Compound & Symmetry & Case & experiment & Theory & Remark & Result \\
\hline
monoclinic BiSb₃O₂Se₄ & No. 8 & - & - & r2SCAN0+SOC & doubtful: it includes the strain energy of another functional's geometry & ΔE_mix vs. Cmc21 Bi₂OSe₂ and Cmc21 Sb₂OSe₂ 4.119 meV/atom \\
tetragonal CaAuRuSi₂ & No. 119 & - & - & r2SCAN-L & - & ΔH_f -0.5 eV per atom \\
trigonal NbWSSe₃ & No. 156 & - & - & rVV10 & - & ΔH_f -0.7 eV per atom \\
orthorhombic La₂Ni₈SiGe & No. 71 & - & - & DFT-HSE06 & - & N(E) within ~0.4 eV of E_F 0.413 states/eV per atom; ΔE_mix vs. Cmmm LaNi₄Si and Cmmm LaNi₄Ge -0.405 meV/atom \\
hexagonal ZrNbN₂ & No. 174 & - & - & PET-MAD-S 1.6 (machine-learned potential) & - & V/N 12 Å³ per atom \\
monoclinic Cd₃ZnHgSe₄Te & No. 8 & - & - & Stillinger-Weber (force field) & - & V/N 28 Å³ per atom \\
tetragonal K₂MgCdAs₂ & No. 115 & - & - & PBEsol on HSE06 bands + spin-orbit coupling & - & directionally averaged electron mobility at room temperature 555.5 cm² V⁻¹ s⁻¹; basal-plane electron mobility at room temperature 609.3 cm² V⁻¹ s⁻¹; c-axis component of the electron mobility tensor at room temperature 448.1 cm² V⁻¹ s⁻¹; p-type carrier mobility at room temperature (orientational average) 32.58 cm² V⁻¹ s⁻¹; hole mobility in the ab plane at room temperature 47.87 cm² V⁻¹ s⁻¹; 300 K hole mobility along the crystallographic c axis 1.987 cm² V⁻¹ s⁻¹ \\
m-HfO₂ & - & at 4 GPa & HfO2 (monoclinic, P21/c) at ambient pressure: smallest direct gap = 5.61 eV (powder, 300 K, diffuse reflectance) & AM05 & - & computed direct gap E_g,dir 4.221 eV \\
tetragonal Li₃NbO₄ & No. 139 & at 6 GPa & - & GW (G0W0 from PBEsol) & - & computed band gap E_g 2.8 eV \\
cubic Mg₄Pt₃AuSb₄ & No. 215 & - & - & PET-OMAD-S (machine-learned potential) & - & ΔH_f -0.6 eV per atom \\
monoclinic CdZn₃Se₂Te₂ & No. 6 & -2.4% biaxial strain in the (010) plane & - & DFT-HSE06 & - & cell parameter a 7.207 Å; lattice parameter b 4.350 Å; length of lattice vector c 7.233 Å; density 5.611 g/cm3; mean nearest-neighbour distance 2.509 Å; min. Se–1NN distance 2.430 Å \\
SrRuO3 & I4/mcm & -1% biaxial strain in the (110) plane & - & PET-OMat-S (machine-learned potential) & - & E_strained − E_unstrained 2.695 meV/atom; average of the two in-plane principal stresses (tension taken as positive) -3.344 GPa \\